When KAgPd2F8 in P2/m is calculated with r2SCAN, the mean atomic volume is 15.6 Å³/atom.
When BaGdO₃ in Imma, No. 74 is calculated with r2SCAN, the mean atomic volume is 16.7 Å³/atom.
We ran r2SCAN on Ti2Cr4C3As3 in C2/c and found that its mean atomic volume is 12.2 Å³/atom.
When Rh₅SiTi in P4/mmm, No. 123 is calculated with r2SCAN, the mean atomic volume is 14.2 Å³/atom.
When Ag₂Y₅ in C2/c, No. 15 is calculated with r2SCAN, the mean atomic volume is 28.8 Å³/atom.
We ran r2SCAN+U on Li2Fe(CO3)(PO4) in P-1 and found that its mean atomic volume is 10.8 Å³/atom.
When Au₂Pd₂Ti in P2₁/m, No. 11 is calculated with r2SCAN, the mean atomic volume is 15.9 Å³/atom.
We ran r2SCAN+rVV10 on CsRbReS₄ in P2₁/m, No. 11 and found that its mean atomic volume is 30.6 Å³/atom.
When Au₂LaSn₂ in P2₁/m, No. 11 is calculated with r2SCAN, the mean atomic volume is 24.5 Å³/atom.
When Ir₄ScZr₃ in Pmmm, No. 47 is calculated with r2SCAN, the mean atomic volume is 17.5 Å³/atom.
We ran r2SCAN+U on MgVP2O7 in P-1 and found that its mean atomic volume is 10.9 Å³/atom.
When Cl₆NaScTl₂ in P2₁/c, No. 14 is calculated with r2SCAN+rVV10, the mean atomic volume is 26.3 Å³/atom.
We ran r2SCAN on AgAu₂Cd₄ in R3̄m, No. 166 and found that its mean atomic volume is 20.4 Å³/atom.
We ran r2SCAN+rVV10 on Ba₂MnS₅Y in Cmc2₁, No. 36 and found that its mean atomic volume is 25.8 Å³/atom.
When CoFe₄IrSi₂ in P4̄m2, No. 115 is calculated with r2SCAN, the mean atomic volume is 11.5 Å³/atom.
When RbK2(CO3)2 in R-3m is calculated with r2SCAN, the mean atomic volume is 17.3 Å³/atom.
We ran r2SCAN on Ga₁₀Os₃Tm₂ in P4/mbm, No. 127 and found that its mean atomic volume is 16.4 Å³/atom.
When Ca3RhC4 in C2/m is calculated with r2SCAN, the mean atomic volume is 16.1 Å³/atom.
We ran r2SCAN on Ti2MnNiPt2Ga2 in P-4m2 and found that its mean atomic volume is 14.3 Å³/atom.
When Ag2FeNpO6 in C2/m is calculated with r2SCAN+U, the mean atomic volume is 12.3 Å³/atom.
When Al₁₆Ni₇Ti₆ in Fm3̄m, No. 225 is calculated with r2SCAN, the mean atomic volume is 13.9 Å³/atom.
When Ba₂Cs₂O₆Pu in C2/m, No. 12 is calculated with r2SCAN, the mean atomic volume is 23.4 Å³/atom.
We ran r2SCAN on CaO₁₂Sr₄Ta₃ in Im3̄m, No. 229 and found that its mean atomic volume is 13.7 Å³/atom.
When Ge₂P₂Sr in P4₂mc, No. 105 is calculated with r2SCAN, the mean atomic volume is 23.6 Å³/atom.
We ran r2SCAN on Co3NiSb12 in R-3 and found that its mean atomic volume is 23.5 Å³/atom.
When C10H8O5 in P-1 is calculated with r2SCAN+rVV10, the mean atomic volume is 9.7 Å³/atom. Measurements on C10H8O5 (P-1) find a volume of 10.29 Å³/atom (150 K, diffraction).
When Cu₁₄InMn in Amm2, No. 38 is calculated with r2SCAN, the mean atomic volume is 12.3 Å³/atom.
We ran r2SCAN on ordered ScCd₀.₂Zn₀.₈ in P4/mmm, No. 123 and found that its mean atomic volume is 19.1 Å³/atom.
When YAgAl in Pnma is calculated with r2SCAN, the mean atomic volume is 21.4 Å³/atom.
When InMgY₆ in P4/mmm, No. 123 is calculated with r2SCAN, the mean atomic volume is 29.9 Å³/atom.
We ran r2SCAN on As₂EuLiO₇ in P1, No. 1 and found that its mean atomic volume is 14.5 Å³/atom.
When CuLa₅Ni₄O₂₀Sr₅ in P1, No. 1 is calculated with r2SCAN+U, the mean atomic volume is 13.0 Å³/atom.